Calculated properties

Sr<sub>4</sub>Bi<sub>3</sub> (#220) by GGA-PBEsol => lattice parameter a 10.04 angstrom, density ρ 6.414 g/cm3, average nearest-neighbour interatomic distance 3.368 angstrom, shortest Sr–neighbor distance in the first coordination shell 3.368 angstrom, d<sub>max</sub> from Sr to its first coordination shell 3.842 angstrom; vs observed: a = 10.101 Å (single crystal, single-crystal X-ray diffraction)
ordered MgIn<sub>0.5</sub>Ga<sub>1.5</sub>O<sub>4</sub> (#166), +1.6% (0001) biaxial strain by GGA-PBEsol => lattice parameter a 6.071 angstrom, c-axis length 14.85 angstrom, density ρ 5.262 g/cm3, average nearest-neighbour interatomic distance 2.021 angstrom, shortest Ga–neighbor distance in the first coordination shell 2.015 angstrom, d<sub>max</sub> from Ga to its first coordination shell 2.067 angstrom
Mg<sub>2</sub>ScSbO<sub>2</sub> (#139), external pressure of 4 GPa by GGA-PBEsol => lattice parameter a 3.981 angstrom, c-axis length 10.83 angstrom, density ρ 4.788 g/cm3, average nearest-neighbour interatomic distance 2.206 angstrom, average Sb-site bond length (4 nearest neighbors) 2.815 angstrom
B2 TiRu (Pm-3m) by GGA-PBE => lattice parameter a 3.081 angstrom, density ρ 8.457 g/cm3, average nearest-neighbour interatomic distance 2.668 angstrom, shortest Ru–neighbor distance in the first coordination shell 2.668 angstrom, d<sub>max</sub> from Ru to its first coordination shell 2.668 angstrom; vs observed: a = 3.06 Å
Zn<sub>3</sub>Ge<sub>2</sub> (#127), external pressure of 4 GPa by GGA-PBE => lattice parameter a 6.684 angstrom, c-axis length 3.838 angstrom, density ρ 6.613 g/cm3, average nearest-neighbour interatomic distance 2.606 angstrom, shortest Zn–neighbor distance in the first coordination shell 2.596 angstrom, d<sub>max</sub> from Zn to its first coordination shell 2.826 angstrom
Ta<sub>2</sub>NbW<sub>2</sub>C<sub>5</sub> (#12), under uniaxial strain of -1.5% in the [001] direction by r²SCAN => lattice parameter a 10.41 angstrom, lattice parameter b 3.139 angstrom, c-axis length 7.550 angstrom, density ρ 13.54 g/cm3, average nearest-neighbour interatomic distance 2.176 angstrom, shortest W–neighbor distance in the first coordination shell 2.142 angstrom
CoAg (Cmmm) by GGA-PBE => lattice parameter a 2.815 angstrom, lattice parameter b 4.524 angstrom, c-axis length 4.631 angstrom, density ρ 9.394 g/cm3, average nearest-neighbour interatomic distance 2.664 angstrom, minimum Ag–neighbor distance d<sub>min</sub> 2.664 angstrom
TaVN<sub>2</sub> (#123), external pressure of 2.5 GPa by GGA-PBEsol => lattice parameter a 3.004 angstrom, c-axis length 4.236 angstrom, density ρ 11.29 g/cm3, average nearest-neighbour interatomic distance 2.118 angstrom
TiMoSi<sub>2</sub> (#31) by GGA-PBEsol => lattice parameter a 3.937 angstrom, lattice parameter b 6.001 angstrom, c-axis length 4.825 angstrom, density ρ 5.827 g/cm3, average nearest-neighbour interatomic distance 2.503 angstrom, shortest Ti–neighbor distance in the first coordination shell 2.536 angstrom
FeNiS<sub>4</sub> (#10), under uniaxial strain of -0.5% in the [100] direction by DFT-LDA => lattice parameter a 4.423 angstrom, lattice parameter b 3.394 angstrom, c-axis length 5.367 angstrom, density ρ 5.006 g/cm3, average nearest-neighbour interatomic distance 2.181 angstrom, shortest S–neighbor distance in the first coordination shell 2.110 angstrom
ordered Sn<sub>0.75</sub>Si<sub>0.25</sub>O<sub>2</sub> (#65), +1% (100) biaxial strain by GGA-PBE => lattice parameter a 6.568 angstrom, lattice parameter b 6.680 angstrom, c-axis length 6.276 angstrom, density ρ 6.178 g/cm3, average nearest-neighbour interatomic distance 1.935 angstrom, shortest O–neighbor distance in the first coordination shell 1.858 angstrom
ordered In<sub>0.25</sub>Ga<sub>0.75</sub>Te (#156) by PBE+D3(BJ) => lattice parameter a 4.133 angstrom, c-axis length 33.51 angstrom, density ρ 5.589 g/cm3, average nearest-neighbour interatomic distance 2.627 angstrom, shortest In–neighbor distance in the first coordination shell 2.608 angstrom, d<sub>max</sub> from In to its first coordination shell 2.815 angstrom
Ti4PtSi3 (Pm) by GGA-PBE => lattice parameter a 5.081 angstrom, lattice parameter b 3.696 angstrom, c-axis length 6.687 angstrom, density ρ 6.226 g/cm3, average nearest-neighbour interatomic distance 2.512 angstrom, conventional unit-cell parameter β 90.19 °
willemite-II Si<sub>3</sub>N<sub>4</sub>, under uniaxial strain of +2% in the [111] direction by GGA-PBEsol => lattice parameter a 6.483 angstrom, density ρ 3.421 g/cm3, average nearest-neighbour interatomic distance 1.748 angstrom, shortest N–neighbor distance in the first coordination shell 1.746 angstrom, d<sub>max</sub> from N to its first coordination shell 1.762 angstrom, mean lateral strain ε<sub>lat</sub> -0.361 %; vs observed: unstrained Si3N4 (hexagonal): density 3.2 g/cm³ (293 K)
BaSnNb2O6 (P4/mmm), -2% biaxial strain in the (001) plane by GGA-PBEsol => lattice parameter a 3.973 angstrom, c-axis length 8.194 angstrom, density ρ 6.904 g/cm3, average nearest-neighbour interatomic distance 2.164 angstrom, shortest Sn–neighbor distance in the first coordination shell 2.810 angstrom, d<sub>max</sub> from Sn to its first coordination shell 2.837 angstrom
TaNb (P4/nmm) by GGA-PBE => lattice parameter a 3.313 angstrom, c-axis length 13.26 angstrom, density ρ 12.50 g/cm3, average nearest-neighbour interatomic distance 2.866 angstrom, shortest Ta–neighbor distance in the first coordination shell 2.869 angstrom, d<sub>max</sub> from Ta to its first coordination shell 2.876 angstrom
La<sub>2</sub>FeTiS<sub>6</sub> (#225) by GGA-PBEsol => lattice parameter a 9.081 angstrom, density ρ 5.090 g/cm3, average nearest-neighbour interatomic distance 2.417 angstrom
NbTi<sub>3</sub>Si<sub>2</sub>Ge<sub>2</sub> (#47), under uniaxial strain of +0.75% in the [010] direction by GGA-PBEsol => lattice parameter a 3.604 angstrom, lattice parameter b 4.518 angstrom, c-axis length 7.501 angstrom, density ρ 5.954 g/cm3, average nearest-neighbour interatomic distance 2.593 angstrom, shortest Si–neighbor distance in the first coordination shell 2.599 angstrom
Nd<sub>2</sub>VCrO<sub>6</sub> (#123), external pressure of 8 GPa by GGA-PBE => lattice parameter a 3.816 angstrom, c-axis length 7.626 angstrom, density ρ 7.290 g/cm3, average nearest-neighbour interatomic distance 2.058 angstrom, shortest Nd–neighbor distance in the first coordination shell 2.667 angstrom, d<sub>max</sub> from Nd to its first coordination shell 2.728 angstrom
Ni<sub>2</sub>CuSn (#38), external pressure of 3 GPa by GGA-PBE => lattice parameter a 4.271 angstrom, lattice parameter b 5.321 angstrom, c-axis length 9.287 angstrom, density ρ 9.431 g/cm3, average nearest-neighbour interatomic distance 2.563 angstrom, shortest Cu–neighbor distance in the first coordination shell 2.473 angstrom
Zr<sub>3</sub>MoN<sub>4</sub> (#65), under uniaxial strain of +1.5% in the [010] direction by GGA-PBEsol => lattice parameter a 6.284 angstrom, lattice parameter b 9.108 angstrom, c-axis length 3.185 angstrom, density ρ 7.756 g/cm3, average nearest-neighbour interatomic distance 2.237 angstrom, shortest N–neighbor distance in the first coordination shell 2.237 angstrom
ordered Fe<sub>2</sub>Al<sub>0.5</sub>Ga<sub>0.5</sub>O<sub>4</sub> (#216) by GGA-PBEsol => lattice parameter a 8.309 angstrom, density ρ 5.188 g/cm3, average nearest-neighbour interatomic distance 1.893 angstrom
NdFeCo<sub>4</sub>Si<sub>3</sub> (#63) by GGA-PBE => lattice parameter a 3.846 angstrom, lattice parameter b 12.12 angstrom, c-axis length 10.84 angstrom
CuBePI (#25), external pressure of 1 GPa by r²SCAN => lattice parameter a 3.587 angstrom, lattice parameter b 3.810 angstrom, c-axis length 5.950 angstrom, density ρ 4.706 g/cm3, average nearest-neighbour interatomic distance 2.251 angstrom, average Be-site bond length (2 nearest neighbors) 2.135 angstrom
TiSn2S3Se3 (P3m1), -0.75% biaxial strain in the (0001) plane by PBE+D3(BJ) => lattice parameter a 3.632 angstrom, c-axis length 17.67 angstrom, density ρ 5.085 g/cm3, average nearest-neighbour interatomic distance 2.571 angstrom, shortest Sn–neighbor distance in the first coordination shell 2.577 angstrom, d<sub>max</sub> from Sn to its first coordination shell 2.672 angstrom
WAs<sub>2</sub> (#139) by PBE+D3(BJ) => lattice parameter a 3.110 angstrom, c-axis length 10.80 angstrom, density ρ 10.61 g/cm3, average nearest-neighbour interatomic distance 2.658 angstrom
BiSb<sub>3</sub>Se<sub>3</sub>Te<sub>3</sub>, 2D sheet by GGA-PBEsol => lattice parameter a 4.137 angstrom, lattice parameter b 7.168 angstrom, average nearest-neighbour interatomic distance 2.852 angstrom, vertical height h between the lowest and highest atoms 7.344 angstrom
ScIn<sub>2</sub>AlO<sub>6</sub> (#146) by GGA-PBEsol => lattice parameter a 5.279 angstrom, c-axis length 14.06 angstrom, density ρ 5.835 g/cm3, average nearest-neighbour interatomic distance 1.987 angstrom
TaWCo6 (P-6m2) by GGA-PBEsol => lattice parameter a 5.069 angstrom, c-axis length 4.066 angstrom, density ρ 13.19 g/cm3, average nearest-neighbour interatomic distance 2.453 angstrom, shortest W–neighbor distance in the first coordination shell 2.533 angstrom, d<sub>max</sub> from W to its first coordination shell 2.535 angstrom
CoPt<sub>3</sub>Si<sub>4</sub> (#6) by r²SCAN => lattice parameter a 5.402 angstrom, lattice parameter b 3.530 angstrom, c-axis length 5.925 angstrom, density ρ 11.12 g/cm3, average nearest-neighbour interatomic distance 2.354 angstrom, conventional unit-cell parameter β 90.39 °
ordered Cd<sub>0.5</sub>Hg<sub>0.25</sub>Zn<sub>0.25</sub>S (#156), ordered P3m1 structure with 20% unlike-atom pairs by GGA-PBEsol => lattice parameter a 4.044 angstrom, c-axis length 13.29 angstrom, density ρ 5.460 g/cm3, average nearest-neighbour interatomic distance 2.450 angstrom
YAlO<sub>3</sub> (#167), +2% (0001) biaxial strain by GGA-PBE => lattice parameter a 5.405 angstrom, c-axis length 12.62 angstrom, density ρ 5.112 g/cm3, average nearest-neighbour interatomic distance 1.999 angstrom, shortest Y–neighbor distance in the first coordination shell 2.270 angstrom, d<sub>max</sub> from Y to its first coordination shell 2.270 angstrom; vs observed: unstrained YAlO3 (perovskite, Pnma): density 5.37 g/cm³ (single crystal)